DFT results

PET-OMat-S (machine-learned potential) run on Zn6PrLaSi4 [P6/mmm], -1.2% equibiaxial strain in (0001) finished: average volume per atom = 18.2 A^3/atom
PBEsol run on V2AlO4 [Imma] finished: average volume per atom = 10.1 A^3/atom; vs lab value: V2AlO4 (Fd-3m): volume 9.82 Å³/atom (diffraction)
PET-OMat-S (machine-learned potential) run on rhombohedral double perovskite IrLaBa2O6, -1.2% equibiaxial strain in (0001) finished: average volume per atom = 16.0 A^3/atom
MACE-MPA-0 (machine-learned potential) run on Zn5MgO6 [Cm], +1.6% equibiaxial strain in (001) finished: average volume per atom = 12.6 A^3/atom
MACE-MPA-0 (machine-learned potential) run on ordered Mg0.4Cd0.2Zn0.4O [R3m] finished: average volume per atom = 13.1 A^3/atom
r2SCAN run on cubic GeTe [Fm-3m] finished: average volume per atom = 26.6 A^3/atom; vs lab value: volume 27.16 Å³/atom (diffraction)
PBEsol run on ordered Cd0.75Zn0.25S0.75Se0.25 [Pm], under uniaxial strain of +0.75% in the [010] direction finished: average volume per atom = 24.2 A^3/atom
PBE run on B2 AlRh finished: average volume per atom = 13.6 A^3/atom